Simulation summary

With SevenNet-l3i5 (machine-learned potential), we obtain for Al2PAs (R3m) a softest optical mode frequency at q = 0 (negative if unstable) of 90.14 cm^-1.
Calculations on Hg4Se3S (P-43m) with RPBE+D3 yield a calculated energy gap of 0.0 eV.
Calculations on a (11-20)-oriented Hg2AsI surface (R3m) (8.9 Å thin film) with GGA-PBE (remark: doubtful: it includes the strain energy of another functional's geometry) yield a surface formation energy of 0.0 J/m2.
Calculations on HfTiS2Se2 (P2/m) with PBE+D3(BJ) (remark: without LO-TO splitting) yield a maximum zone-center phonon frequency (no LO-TO splitting) of 327 cm^-1.
With GGA-PBEsol, we obtain for a neutral Ge-on-Te antisite defect in Ge2STe (Pm) (32-atom cell, μi = μi(pure element)) (remark: doubtful) a defect formation enthalpy ΔHf of 1.0 eV.
With optB88-vdW, we obtain for InBP2 (P-4m2) a calculated electronic gap between occupied and empty levels of 0.107 eV.
Calculations on Cl incorporated on the S sublattice in Al2CS (R3m) (on 1 of 7 sublattice sites) with HSE (remark: doubtful) yield a net spin magnetisation per cell of 0.250 Bohr magnetons and a maximum local spin moment of 0.006 Bohr magnetons.
Experiment gives undoped SnZnO3 (R-3) an optical gap of 3.7 eV (at an unstated temperature, by optical absorption). With GGA-PBE, we obtain for a neutral Sn-on-Zn antisite defect in SnZnO3 (R32) (cell size N_atoms = 40) a calculated maximum gap around the Fermi energy of 0.781 eV and a calculated electronic gap between occupied and empty levels of 0.000 eV.
Calculations on Al2BPAs2 (I-4m2) with MACE-MPA-0+D3(BJ) (machine-learned potential) yield an average volume per atom of 19 Å³ per atom.
Calculations on a (110)-oriented 3C-SiC surface (F-43m) (slab thickness 6.2 Å, H-passivated) with HSE06@PBE yield a VBM depth below vacuum of 5.8 eV.
With PET-OMAD-S (machine-learned potential), we obtain for a neutral Tl-on-Cu antisite defect in TlCu2Te2 (I4/mmm) (25-atom cell, μi = μi(pure element)) a defect formation enthalpy ΔHf of 0.9 eV.
With GGA-PBEsol, we obtain for the (110) surface of Mo2Cr (I4/mmm) (6.5 Å film) (remark: doubtful) a workfunction of 4.5 eV.
When BN (h-BN, P63/mmc) is measured, the band gap is 5.9 eV (approximate). Calculations on w-BN (P63mc) with revPBE yield a calculated energy gap of 5.3 eV.
Calculations on Hf3Si3N8 (Imm2) with revTPSS (remark: doubtful) yield a hole effective mass mh* harmonically averaged over directions of 2.026 m_e.
Calculations on the (110) surface of Ni2GaAl (Fm-3m) (8.1 Å film) with GGA-PBEsol yield a surface formation energy of 1.6 J/m2.
Calculations on a (11-20)-oriented Hg2STe surface (P3m1) (6.6 Å thin film) with MACE-MPA-0 (machine-learned potential) yield a surface formation energy of 0.1 J/m2.
With PW91, we obtain for a (001)-oriented surface of chlorargyrite (AgCl) (16.3 Å thin film) (remark: doubtful: it includes the strain energy of another functional's geometry) a surface formation energy of 0.1 J/m2.
Calculations on a (0001)-oriented AlCo2Si2 surface (P-3m1) (13.9 Å thin film) with MACE-MPA-0 (machine-learned potential) yield a surface formation energy of 1.7 J/m2.
With r²SCAN, we obtain for the (100) surface of Si2CGe (Pmn21) (8.6 Å film) an EA of 4.4 eV.
With GGA-PBEsol, we obtain for a (010)-oriented Sb4Te5Se surface (Cm) (4.2 Å thin film) a VBM depth below vacuum of 4.9 eV.
With LDA, we obtain for a sheet of ZrTe2 (P-3m1) (5 monolayers) a mean density of states in a window of roughly ±0.2 eV centred on EF of 0.329 states/eV per atom.
Calculations on a (010)-oriented Zn3MgO4 surface (Amm2) (7.9 Å thin film) with GGA-PBE yield a VBM depth below vacuum of 5.9 eV.
With r²SCAN, we obtain for NbTaN (P31m) an average volume per atom of 13 Å³ per atom.
With r²SCAN, we obtain for a (110) film of CuSe (roughly 8 Å in thickness, outermost Se sites occupied by O) a mean density of states in a window of roughly ±0.2 eV centred on EF of 0.871 states/eV per atom.
With LDA, we obtain for a (110)-oriented zincblende SiGe surface (F-43m) (slab thickness 9.9 Å, H-passivated) an EA of 3.3 eV.
As measured, the (111) surface of Cu (Fm-3m) has a work function of 4.94 eV (single crystal, (111) face, clean surface). With GGA-PBE, we obtain for a (111)-oriented Cu surface (12.6 Å thin film) a workfunction of 4.8 eV.
Calculations on TaSn3Se8 (P2/m) with GGA-PBEsol (remark: doubtful: it includes the strain energy of another functional's geometry) yield an enthalpy of formation of -0.4 eV per atom.
As measured, YCu (Pm-3m) has a bulk modulus of 70.1 GPa (single crystal, from measured single-crystal elastic constants). Calculations on YCu (Pm-3m) with GGA-PBE yield a bulk modulus of 70 GPa.
With GGA-PBE, we obtain for a (11-20)-oriented Zn2Cu5 surface (R-3m) (3.9 Å thin film) a mean density of states in a window of roughly ±0.2 eV centred on EF of 0.381 states/eV per atom.
With PET-OMat-S (machine-learned potential), we obtain for a (11-20)-oriented Al4NiRu surface (R-3m) (8.1 Å thin film) a surface formation energy of 1.4 J/m2.
As measured, NiB (Cmcm) has a formation enthalpy of -46 kJ/mol (quoted from thermochemical reference data). With PET-OMat-S (machine-learned potential), we obtain for NiB (Cmcm) an enthalpy of formation of -0.2 eV per atom.
With PET-MAD-S 1.6 (machine-learned potential), we obtain for Cd3ZnTe4 (P-43m) an average volume per atom of 33 Å³ per atom.